When triclinic ordered Cs0.5Rb0.5Sb2S4 in #1 is calculated with PBE, the electron effective mass is 0.80 mₑ. When Al2BP3 in I-4m2 is calculated with PBEsol, the V/N is 17.3 Å³ per atom. We ran PBE+D3(BJ) on a neutral Ga vacancy (site 3 of 4) in Ga2TeSe in P3m1 (32-atom cell) (remark: doubtful) and found that its total spin magnetic moment of the cell is 0.294 Bohr magnetons and its largest atomic spin magnetic moment is 0.068 Bohr magnetons. We ran optB86b-vdW on an isolated sheet of monoclinic MoSeS in #12 (thickness 1 layer) and found that its electron affinity χ is 4.05 eV. We ran PBEsol on a germanium-on-gallium substitution (site 1 of 3) in rhombohedral ordered In0.5Ga1.5O3 in #146 (on 1 of 12 sublattice sites) and found that its substitution energy is 1.87 eV. We ran PBE on a (11-20) slab of rhombohedral Zr3NbC4 in #166 (film 8.2 angstroms in thickness) and found that its workfunction is 3.43 eV. We ran PBEsol on tetragonal Co3Pt2Cu3 in #115 and found that its D(E) averaged from about 0.4 eV below to about 0.4 eV above E_F is 1.017 states/eV per atom, its DOS spin polarization near E_F is -60.99 % and its largest atomic spin magnetic moment is 1.769 Bohr magnetons. We ran PBEsol+D3(BJ) on a neutral nitrogen monovacancy in NaCl-type GaN (periodic cell with 32 atoms) and found that its calculated ε(lowest unoccupied) − ε(highest occupied) is 0.000 eV. We ran SevenNet-0 (machine-learned potential) on tetragonal ordered GaP0.8Sb0.2 in #119 and found that its formation energy is -0.34 eV atom⁻¹. When a neutral phosphorus monovacancy in zinc blende GaP in #216 (32-site supercell, μ_P at the P-rich limit) is calculated with PET-OMat-S (machine-learned potential), the formation enthalpy is 3.17 eV. When monoclinic ordered Na0.5Li0.5NbO3 in #15 is calculated with r²SCAN, the density is 3.943 g/cc, the avg. NN distance r_NN is 1.956 angstrom, the length of lattice vector a is 5.547 angstrom, the lattice parameter b is 9.022 angstrom, the unit-cell edge length c is 10.56 angstrom and the β (conventional cell) is 96.48 deg. We ran MACE-MPA-0 (machine-learned potential) on a (100) slab of monoclinic TaW in #12 (film 16.0 angstroms in thickness) and found that its surface formation energy is 3.34 J m⁻². When a neutral C vacancy (next to 1 Ga and 3 V) in GaVC2 in R3m (28-atom cell, from the pure elements) is calculated with PBE+rVV10L (remark: doubtful: it includes the strain energy of another functional's geometry), the formation enthalpy is 1.55 eV. We ran optB88-vdW on a (111) slab of CaF2-type CoSi2 (film 15.3 angstroms in thickness) and found that its D(E) averaged from about 0.2 eV below to about 0.2 eV above E_F is 0.458 states/eV per atom. When monoclinic ordered Ga0.2Al0.8As0.6Sb0.4 in #8 is calculated with SCAN, the calculated largest gap near E_F is 0.278 eV and the calculated ε(lowest unoccupied) − ε(highest occupied) is 0.278 eV. We ran PBEsol on monoclinic AuSe in #12 and found that its V/N is 22.0 Å³ per atom. When it is measured, the volume is 23.02 Å³/atom (diffraction).